InSnCrF6 (P3, No. 143) / rVV10 (remark: without LO-TO splitting) / highest zone-center phonon: 504 cm-1
Sc3Ni2Ga (P4/mmm) / PBEsol (remark: without LO-TO splitting) / highest zone-center phonon: 274 cm-1
Cu2ZnSiSe2Te2 (Fmm2, No. 42), -2% uniaxial deformation along [001] / r²SCAN (remark: without LO-TO splitting) / highest zone-center phonon: 371 cm-1
NiCu3 (Pmmm, No. 47) / HSE06 (remark: without LO-TO splitting) / highest zone-center phonon: 257 cm-1
sodium hydrosulfide (I4/m, No. 87), (001) plane strained biaxially by +2.4% / PBEsol (remark: without LO-TO splitting) / highest zone-center phonon: 2363 cm-1
FrLiHgS2 (I-4m2, No. 119), shear strain of +2.25% between the [110] and [001] directions / PBEsol (remark: without LO-TO splitting) / highest zone-center phonon: 304 cm-1
MnP-type NiSi (Pnma), -1% uniaxial strain along [100] / PBEsol (remark: without LO-TO splitting) / highest zone-center phonon: 411 cm-1 [measured: NiSi (Pnma): highest zone-centre phonon 398 cm⁻¹ (film, Raman scattering at room temperature)]
RbRhS2 (R3m, No. 160) / PBEsol (remark: without LO-TO splitting) / highest zone-center phonon: 325 cm-1
WMoIrCo (Pmmm, No. 47), (001) plane strained biaxially by +1.2% / HSE06 (remark: without LO-TO splitting) / highest zone-center phonon: 228 cm-1
Ti2TaVGe2 (P-4m2), on the lattice of Ti2ZrVGe2 / PET-MAD-S 1.6 (machine-learned potential) (remark: without LO-TO splitting) / highest zone-center phonon: 269 cm-1
Sc2YGaN4 (R3m) / PBEsol (remark: without LO-TO splitting) / highest zone-center phonon: 630 cm-1
V2Ir3Mg (P4/mmm, No. 123) / SevenNet-l3i5 (machine-learned potential) (remark: without LO-TO splitting) / highest zone-center phonon: 289 cm-1
barium metasilicate (R-3m, No. 166), -4.5% uniaxial deformation along [1-100] / r²SCAN (remark: without LO-TO splitting) / highest zone-center phonon: 822 cm-1
Sr2PtAgN (P4/mmm, No. 123) / PBEsol (remark: without LO-TO splitting) / highest zone-center phonon: 796 cm-1
AuGaS2 (P42/m, No. 84) / PBEsol (remark: without LO-TO splitting) / highest zone-center phonon: 375 cm-1
Na2YBiTe3Se (Pm, No. 6), +2% (010) biaxial strain, out-of-plane dimension fixed / PBEsol (remark: without LO-TO splitting) / highest zone-center phonon: 176 cm-1